{"formula": "tetragonal BiNiPd6", "sg": "P4/mmm", "xc": "DFT-LDA", "net spin moment [Bohr magnetons per atom]": 0.11}
{"formula": "orthorhombic AlAuAg", "sg": "Fmm2", "xc": "TM", "electronic density of states near the Fermi level (within about 0.4 eV) [states/eV per atom]": 0.249}
{"formula": "tetragonal Mg2STe", "sg": "P-4m2", "xc": "LAK", "calculated bandgap [eV]": 2.45}
{"formula": "orthorhombic Co4Zr6Si3Ge3", "sg": "Amm2", "xc": "SevenNet-0 (machine-learned potential)", "formation enthalpy [eV per atom]": -0.82}
{"formula": "trigonal Mo3S2Te4", "sg": "P3m1", "case": "external pressure of 3 GPa", "xc": "r2SCAN+D3(BJ)", "average volume per atom [Å3/atom]": 21.9}
{"formula": "CaIrO3", "sg": "P6322", "case": "at 4 GPa", "lab value": "CaIrO3 (Cmcm) at ambient pressure: volume 11.30 Å³/atom (100 K, diffraction)", "xc": "HSE06 hybrid DFT", "average volume per atom [Å3/atom]": 13.1}
{"formula": "monoclinic NbBi2LiO6", "sg": "P21/c", "xc": "DFT (PBEsol)", "remark": "doubtful", "hole eff. mass (directional harmonic avg.) [mₑ]": 0.985}
{"formula": "monoclinic TiZrK2O6", "sg": "Cm", "case": "uniaxial [100] strain of +0.8%", "xc": "PET-OMAD-S (machine-learned potential)", "average volume per atom [Å3/atom]": 13.2}
{"formula": "monoclinic KCs2HTe2O8", "sg": "C2/m", "xc": "HSE06 hybrid DFT", "formation enthalpy [eV per atom]": -1.24}
{"formula": "rhombohedral Eu2PBr", "sg": "R-3m", "case": "uniaxial [11-20] strain of -1%", "xc": "r2SCAN meta-GGA", "remark": "doubtful: the average over energy may be far from the value at the Fermi level itself, and can even change the other way", "electronic density of states near the Fermi level (within about 0.2 eV) [states/eV per atom]": 1.768}
{"formula": "tetragonal Zn2SnPb2Se5", "sg": "I4mm", "xc": "PET-OMat-S (machine-learned potential)", "lowest zone-center optical phonon frequency (negative if imaginary) [cm⁻¹]": -113.0}
{"formula": "monoclinic Al4In2PSb5", "sg": "Cm", "case": "-3.6% (001) biaxial strain", "xc": "HSE06 hybrid DFT", "calculated bandgap [eV]": 1.03}
{"formula": "rhombohedral Zr2TiV2N5", "sg": "R3m", "case": "uniaxial [0001] strain of +1.5%", "xc": "r2SCAN meta-GGA", "average transverse strain [%]": -0.539}
{"formula": "orthorhombic In2Sc3N5", "sg": "Immm", "case": "+3% (100) biaxial strain", "xc": "r2SCAN meta-GGA", "lowest zone-center optical phonon frequency (negative if imaginary) [cm⁻¹]": 102.5}
{"formula": "orthorhombic MnBa2Se4", "sg": "Fmmm", "case": "uniaxial [100] strain of -2%", "xc": "PBEsol+DMFT", "remark": "not the ground state", "largest lasting magnetic moment of any d shell in the paramagnetic regime [μB]": 3.465, "max. instantaneous d moment [μB]": 3.651}
{"formula": "hexagonal Al2TaTi3N2", "sg": "P-6m2", "xc": "PET-OMat-S (machine-learned potential)", "Hill-averaged shear modulus GH [GPa]": 106.7, "Young's modulus E in the Hill approximation [GPa]": 260.8, "largest normal-mode wavenumber at the simulation cell's Brillouin-zone center [cm⁻¹]": 587.6, "E − E(P3m1 ordering) [meV atom⁻¹]": 3.368, "Hill-averaged Poisson ratio": 0.223, "polycrystalline P-wave velocity [km/s]": 6.914}
{"formula": "trigonal InAlSi2Te6", "sg": "P312", "xc": "DFT-LDA", "calculated minimum vertical band gap [eV]": 0.621}
{"formula": "cubic HgV", "sg": "Pm-3m", "xc": "AM05", "remark": "not the ground state; doubtful", "formation enthalpy [eV per atom]": 0.46}
{"formula": "trigonal AlGa2N3", "sg": "P3m1", "case": "+2% (0001) biaxial strain", "xc": "r2SCAN meta-GGA", "elastic strain energy [meV atom⁻¹]": 11.94, "average in-plane stress (tensile positive) [GPa]": 8.527}
{"formula": "hexagonal WHfN2", "sg": "P-6", "case": "+1.6% (10-10) biaxial strain", "xc": "rev-vdW-DF2", "electronic density of states near the Fermi level (within about 0.4 eV) [states/eV per atom]": 0.182}
{"formula": "monoclinic ZnHg3Cd2S6", "sg": "Cm", "case": "external pressure of 4 GPa", "xc": "Stillinger-Weber (force field)", "average volume per atom [Å3/atom]": 22.8}
{"formula": "Zn2Si2P3As", "sg": "C2", "xc": "M05", "calculated bandgap [eV]": 2.85}
{"formula": "tetragonal InAgNiMg", "sg": "P-42m", "xc": "DFT (PBEsol)", "electronic density of states near the Fermi level (within about 0.4 eV) [states/eV per atom]": 0.394}
{"formula": "orthorhombic ZnPb2SSe2", "sg": "Cmc21", "xc": "PET-MAD-S 1.6 (machine-learned potential)", "bulk elastic modulus [GPa]": 19}
{"formula": "skippenite (Bi2Se2Te)", "sg": "R-3m", "lab value": "Bi2Se2Te (alloy, R-3m): band gap 0.25 eV (ARPES at 10-80 K)", "xc": "DFT-LDA", "calculated bandgap [eV]": 0.40}
{"formula": "orthorhombic C6H11NO2", "sg": "Pna21", "xc": "M06-SX", "calculated bandgap [eV]": 6.98}
{"formula": "Y3O4At", "sg": "P4/mmm", "case": "on the lattice of La3O4At", "xc": "r2SCAN meta-GGA", "calculated minimum vertical band gap [eV]": 2.632}
{"formula": "orthorhombic Ir5Ni", "sg": "Cmmm", "case": "+1% (001) biaxial strain", "xc": "r2SCAN meta-GGA", "lattice constant a [Å]": 3.853, "unit-cell parameter b [Å]": 11.56, "c lattice constant [Å]": 3.753, "ρ_calc [g/cm3]": 20.26, "average nearest-neighbor distance ⟨dNN⟩ [Å]": 2.667, "shortest Ir–neighbor distance in the first coordination shell [Å]": 2.661}
{"formula": "Sc3Ti3FeBiSb", "sg": "P-6", "xc": "r2SCAN meta-GGA", "net spin moment [Bohr magnetons per atom]": 0.34}
{"formula": "hexagonal In2PdY6", "sg": "P-62m", "case": "shear strain of +3.6% between the [1-100] and [11-20] directions", "xc": "DFT (PBEsol)", "calculated bandgap [eV]": 0.00}
{"formula": "HfNbPtS6", "sg": "P3m1", "xc": "rev-vdW-DF2", "average volume per atom [Å3/atom]": 20.0}
{"formula": "cubic Sr", "sg": "Im-3m", "case": "+1.5% (111) biaxial strain", "xc": "optB88-vdW", "electronic density of states near the Fermi level (within about 0.2 eV) [states/eV per atom]": 1.106, "average Fermi velocity [10⁵ m/s]": 2.908, "elastic strain energy [meV atom⁻¹]": 2.381, "average in-plane stress (tensile positive) [GPa]": 0.477}